Crystal, Space group, Case, Method, Remark, Result, lab value
TbFe6Sn6, "Cmcm, orthorhombic", -, "r²SCAN+DMFT at 600 K with a fixed double counting, paramagnetic, with an assumed rate for phonons", -, ρ_DMFT(600 K) 185 μΩ·cm, -
CuIn2AsTe2, "I-4m2, tetragonal", (001)-oriented surface, r²SCAN+rVV10, may be polar, surface energy γ 0.99 J/m², -
strontianite (SrCO3), Pnma, (101) surface, r2SCAN, -, ionisation energy 5.53 eV, -
Zn5Te4S, "Imm2, orthorhombic", -, r²SCAN+rVV10, -, magnetic moment 0.00 μB per atom, -
cadmium selenite, "Pnma, orthorhombic", temperature: 300, "Boltzmann equation in PET-MAD, on a structure that the potential relaxed and DFT didn't", -, "coherence fraction κC/κL at 300 K (MLIP, BTE) 8.51 %; four-phonon scattering fraction for heat-carrying phonons at 300 K (BTE, MLIP) 6.5 %; MLIP-BTE mean free path Λ50 at 50% thermal conductivity accumulation at 300 K 18.6 nm; lattice thermal conductivity κa at 300 K (Boltzmann transport, ML potential) 3.25 W m-1 K-1; b-axis lattice thermal conductivity at 300 K (machine-learned interatomic potential, phonon BTE) 3.72 W m-1 K-1; c-axis phonon thermal conductivity κph at T = 300 K (Boltzmann transport equation, MLFF) 4.25 W m-1 K-1", -
Ti2ZnN, "Cmcm, orthorhombic", -, r2SCAN, -, "phonon-limited resistivity at 300 K along the most conductive direction (r2SCAN, with any spin-orbit correction) 38.25 μΩ·cm", -
CrGeO4, "I4_1md, tetragonal", -, r2SCAN, -, density ρ 5.58 g/cm³; formation energy ΔEcp relative to the most competing phases 26 meV atom⁻¹; energy of cohesion 5.10 eV/atom, -
γ-calcium sulphate, "P6_222, hexagonal", -, r2SCAN, -, volume 14.7 A^3/atom, volume 14.73 Å³/atom (diffraction)